We ran r2SCAN meta-GGA on Ru<sub>2</sub>Ba<sub>5</sub>O<sub>10</sub> [P6<sub>3</sub>/mmc] and found that its m<sub>h</sub>* along c is 9.7 m_e. We ran r2SCAN+rVV10 on SnI<sub>4</sub>O<sub>12</sub> [P-1] and found that its hole mass 14° off [10−1] is 1.6 m_e, its effective hole mass along a direction 25 degrees from the crystallographic b axis is 2.4 m_e and its effective mass of holes at 30° to the a-axis is 4.8 m_e. When CeTl<sub>2</sub>Cl<sub>6</sub> [P2<sub>1</sub>/c] is calculated with r2SCAN+rVV10, the hole mass 4° off the ab-plane normal is 0.99 m_e, the effective mass of holes at 4° to the a-axis is 2.0 m_e and the hole effective mass along the b axis is 4.2 m_e. We ran r2SCAN+rVV10 on Ba2Sr3As4 [P21/c] and found that its effective mass of holes at 28° to the a-axis is 1.2 m_e, its hole effective mass along the b axis is 2.2 m_e and its hole mass 28° off the ab-plane normal is 2.3 m_e. When In<sub>3</sub>Na<sub>7</sub>Se<sub>8</sub> [P-1] is calculated with r2SCAN+rVV10, the hole effective mass at 13° from the normal to the bc plane is 0.44 m_e, the hole effective mass at 12° from the normal to the ac plane is 2.5 m_e and the m* of holes at 8° from the c-axis is 3.3 m_e. We ran r2SCAN meta-GGA on Na<sub>2</sub>AsH [I4mm] and found that its in-plane (ab) hole effective mass is 1.5 m_e and its m<sub>h</sub>* along c is 1.4 m_e. We ran r2SCAN+rVV10 on AlCdAgTe<sub>3</sub> [Cm] and found that its hole effective mass along the b axis is 0.21 m_e, its m<sub>h</sub>* along c is 1.2 m_e and its effective mass of holes normal to the (100) plane is 18 m_e. When Cd<sub>3</sub>MgO<sub>4</sub> [Pmmm] is calculated with r2SCAN meta-GGA, the hole effective mass along the b axis is 0.49 m_e, the m*<sub>h</sub>,a is 1.4 m_e and the m<sub>h</sub>* along c is 1.6 m_e. When 3R-WS<sub>2</sub> [R3m] is calculated with r2SCAN+rVV10, the in-plane (ab) hole effective mass is 0.64 m_e and the m<sub>h</sub>* along c is 0.74 m_e. In experiments on WS2 (single layer, P63/mmc), the hole mass is 0.4 m_e (monolayer, film, 110 K, ARPES). When Ba<sub>3</sub>SeF<sub>3</sub> [R-3] is calculated with r2SCAN+rVV10, the in-plane (ab) hole effective mass is 3.7 m_e and the m<sub>h</sub>* along c is 3.6 m_e. When CsSb<sub>4</sub>O<sub>6</sub>Cl [P6/mmm] is calculated with r2SCAN+rVV10, the in-plane (ab) hole effective mass is 12 m_e and the m<sub>h</sub>* along c is 0.85 m_e. We ran r2SCAN+U on CrZnF<sub>6</sub> [R-3] and found that its in-plane (ab) hole effective mass is 6.6 m_e and its m<sub>h</sub>* along c is 12 m_e. We ran r2SCAN meta-GGA on orthorhombic perovskite CdKF<sub>3</sub> and found that its hole effective mass along the b axis is 1.2 m_e, its m*<sub>h</sub>,a is 1.4 m_e and its m<sub>h</sub>* along c is 1.5 m_e. When KCdAu<sub>3</sub>C<sub>6</sub>N<sub>6</sub> [P312] is calculated with r2SCAN meta-GGA, the in-plane (ab) hole effective mass is 1.0 m_e and the m<sub>h</sub>* along c is 9.9 m_e. We ran r2SCAN+rVV10 on ZnTe [R-3m] and found that its in-plane (ab) hole effective mass is 0.95 m_e and its m<sub>h</sub>* along c is 0.28 m_e. Experiment gives ZnTe (F-43m) a hole mass of 0.65 m_e (298 K). Experiment gives ZnTe (phase not stated) a hole mass of 0.6 m_e (directional geometric average mass). We ran r2SCAN meta-GGA on SiO2 [I-42d] and found that its in-plane (ab) hole effective mass is 4.8 m_e and its m<sub>h</sub>* along c is 3.7 m_e. When ZnHgBr<sub>4</sub> [I4<sub>1</sub>/a] is calculated with r2SCAN+rVV10, the in-plane (ab) hole effective mass is 1.5 m_e and the m<sub>h</sub>* along c is 2.3 m_e. We ran r2SCAN meta-GGA on Rh<sub>2</sub>MnNa<sub>2</sub>Se<sub>6</sub> [C2/m] and found that its effective mass of holes at 9° to the a-axis is 1.8 m_e, its hole effective mass along the b axis is 5.0 m_e and its hole mass 9° off the ab-plane normal is 6.8 m_e. When CsNiP3O9 [R3] is calculated with r2SCAN+U, the in-plane (ab) hole effective mass is 20 m_e and the m<sub>h</sub>* along c is 14 m_e. We ran r2SCAN meta-GGA on OsUBa<sub>2</sub>O<sub>8</sub> [P-1] and found that its hole mass 20° off [01−1] is 9.0 m_e, its effective mass of holes at 19° to the a-axis is 12 m_e and its hole mass 21° off [10−1] is 39 m_e. We ran r2SCAN+U on V3O4F2 [Pmn21] and found that its hole effective mass along the b axis is 2.8 m_e, its m*<sub>h</sub>,a is 3.8 m_e and its m<sub>h</sub>* along c is 7.8 m_e. We ran r2SCAN+rVV10 on Cs2RbBr3 [P-3m1] and found that its in-plane (ab) hole effective mass is 3.9 m_e and its m<sub>h</sub>* along c is 4.3 m_e. We ran r2SCAN meta-GGA on WTiCaO<sub>6</sub> [P-31c] and found that its in-plane (ab) hole effective mass is 3.9 m_e and its m<sub>h</sub>* along c is 2.5 m_e. When C<sub>12</sub>H<sub>11</sub>IN<sub>2</sub>S [Cc] is calculated with r2SCAN+rVV10, the m<sub>h</sub>* along [101] is 1.1 m_e.